crystal  space group  case  measured  functional  result
orthorhombic ordered Mg0.8Zn0.2O  Immm, no. 71  -3% isotropic strain within the (010) plane  -  r2SCAN meta-GGA  orientation-averaged phonon thermal conductivity at 300 K 24.44 W/(m·K); average κ_L at 300 K (isotopically pure) 25.54 W/(m·K)
trigonal ordered Sn0.125Ge0.875  P3m1, no. 156  -  Sn0.125Ge0.875 (alloy, Fd-3m): thermal conductivity = 5.2 W/(m K) (film, 700 nm, 295 K, Raman thermometry)  PET-MAD-S 1.6 (machine-learned potential)  orientation-averaged phonon thermal conductivity at 300 K 23.67 W/(m·K); 300 K lattice thermal conductivity (LTC) transverse to the c axis 26.38 W/(m·K); phonon thermal conductivity along the c-axis at 300 K 18.27 W/(m·K); average κ_L at 300 K (isotopically pure) 25.82 W/(m·K)
tetragonal LiMg2NTe  P4/mmm, no. 123  -  -  r2SCAN meta-GGA  orientation-averaged phonon thermal conductivity at 300 K 6.156 W/(m·K); 300 K lattice thermal conductivity (LTC) transverse to the c axis 6.981 W/(m·K); phonon thermal conductivity along the c-axis at 300 K 4.507 W/(m·K); average κ_L at 300 K (isotopically pure) 6.430 W/(m·K)
tetragonal SiC (silicon carbide)  P42/mnm, no. 136  -  SiC (4H, P63mc): thermal conductivity = 345 W/(m K) (single crystal, along c, 300 K, semi-insulating); SiC (6H, P63mc): thermal conductivity = 4.9 W/(cm K) (293 K, doping 1e17 cm-3), thermal conductivity = 4.9 W/(cm K) (in the basal plane, 298 K)  PET-OMat-S (machine-learned potential)  orientation-averaged phonon thermal conductivity at 300 K 344.4 W/(m·K); 300 K lattice thermal conductivity (LTC) transverse to the c axis 288.1 W/(m·K); phonon thermal conductivity along the c-axis at 300 K 456.9 W/(m·K); average κ_L at 300 K (isotopically pure) 375.5 W/(m·K)